{"formula": "YTaAs", "sg": "I4/mmm", "case": "+0.75% biaxial strain in the (001) plane", "xc": "HSE06", "atomic volume [Å³ per atom]": 20.5}
{"formula": "tetragonal IrRh2Zn", "sg": "I4/mmm", "xc": "GGA-PBEsol", "remark": "without LO-TO splitting", "highest-frequency Γ mode without LO–TO splitting [1/cm]": 245}
{"formula": "tetragonal AgCdCuSe4Si", "sg": "I-4", "xc": "GGA-PBEsol", "remark": "doubtful: the gap is so narrow that the bands may be inverted", "electron band mass [m0]": 0.05}
{"formula": "tetragonal AgAu6LiZn4", "sg": "I4/mmm", "xc": "AM05", "density of states within about 0.4 eV of the Fermi energy [states/eV per atom]": 0.258}
{"formula": "orthorhombic BaGa2In2Sc4Sr", "sg": "Amm2", "xc": "PET-OMat-S (machine-learned potential)", "remark": "without LO-TO splitting", "highest-frequency Γ mode without LO–TO splitting [1/cm]": 204}
{"formula": "tetragonal AuGeIn2Sr", "sg": "I4mm", "case": "+1% [110] uniaxial strain", "xc": "r²SCAN", "density of states within about 0.2 eV of the Fermi energy [states/eV per atom]": 0.238, "E_strain [meV per atom]": 0.570, "uniaxial tensile stress (negative in compression) [GPa]": 0.740}
{"formula": "Na2YAsO4", "sg": "P2/m", "xc": "HSE06", "theoretical Eg^dir [eV]": 2.922, "hole eff. mass (directional harmonic avg.) [m0]": 0.960, "Hill shear modulus [GPa]": 57.73, "Hill-averaged Young's modulus [GPa]": 144.4, "ν_VRH": 0.251, "longitudinal wave velocity of the polycrystalline aggregate [km/s]": 6.286}
{"formula": "tetragonal AgAuPtY", "sg": "I-4m2", "xc": "r²SCAN", "formation energy from the elements [eV per atom]": -0.69}
{"formula": "tetragonal Ge3SeSn2Te4", "sg": "I4mm", "xc": "HSE06", "theoretical Eg^dir [eV]": 0.320}
{"formula": "rhombohedral Bi2O3 (bismuth trioxide)", "sg": "R-3c", "xc": "r2SCAN+D4", "minimum optical phonon frequency ω_min at the Γ point (imaginary modes negative) [1/cm]": 76.99, "mean clamped-ion dielectric constant": 6.399, "isotropically averaged refractive index n(λ → ∞)": 2.530, "birefringence Δn (ne − no)": -0.004, "experiment": "Bi2O3 (cubic): refractive index = 2.42 (at 589 nm)"}
{"formula": "cubic NbRhSn", "sg": "F-43m", "xc": "GGA-PBEsol", "atomic volume [Å³ per atom]": 19.2, "experiment": "volume = 19.21 Å³/atom (diffraction)"}
{"formula": "orthorhombic GeIrSi", "sg": "Pmn2_1", "xc": "HSE06", "Debye temperature derived from elastic moduli [K]": 393.1}